PBEsol run on gamma-Zn₃P₂O₈ (P2₁/c, #14), [001]–[010] shear strain: +3% finished: energy relative to the unstrained cell = 1.053 meV/atom, shear stress = 0.967 GPa
PBE run on C1 Ge1 Si3 (Cm, #8), ε_biax = +3% in the (001) plane finished: density of states within about 0.2 eV of the Fermi level = 0.041 states/eV per atom
PBEsol run on Mo1 N2 Ti1 (P-3m1, #164) (remark: doubtful) finished: density of states within about 0.2 eV of the Fermi level = 0.261 states/eV per atom
PET-MAD-S 1.6+D3(BJ) (machine-learned potential) run on t-selenium, ε_biax = +2% in the (0001) plane (remark: doubtful: it relaxed to a cell whose proportions differ from the given one's by over 8%) finished: energy relative to the unstrained cell = 1.053 meV/atom, mean in-plane stress, positive in tension = 0.282 GPa
PBE run on Hf1 S8 Zr3 (I-42m, #121) finished: volume = 20.9 Å³/atom
CHGNet 0.3.0 (machine-learned potential) run on Mn1 O6 Ru1 Y2 (Fm-3m, #225) (remark: without LO-TO splitting) finished: highest zone-center phonon = 769 cm-1
MACE-MPA-0 (machine-learned potential) run on Ba2 O6 Ru1 Sn1 (P4/mmm, #123) finished: volume = 14.1 Å³/atom
PBEsol run on Fe1 Mo1 Sn1 (P6₃/mmc, #194), -3% (0001) biaxial strain, out-of-plane dimension fixed finished: mean distance to the nearest neighbour = 2.553 Å, shortest distance from Mo to its first shell of neighbours = 2.659 Å, longest distance from Mo to its first shell of neighbours = 2.831 Å
MACE-MPA-0 (machine-learned potential) run on cristobalite-type boron phosphate finished: volume = 11.1 Å³/atom [expt.: volume 10.38 Å³/atom (diffraction)]
PBE run on Cd2 Mg2 S7 Zn3 (R3m, #160) finished: volume = 22.7 Å³/atom
r2SCAN run on O4 Se1 V1 (P2₁/c, #14), ferromagnetic (010) planes stacked antiferromagnetically finished: density = 4.157 g/cm³
LDA run on Al4 Cu1 Ti1 (Amm2, #38) finished: density of states within about 0.2 eV of the Fermi level = 0.338 states/eV per atom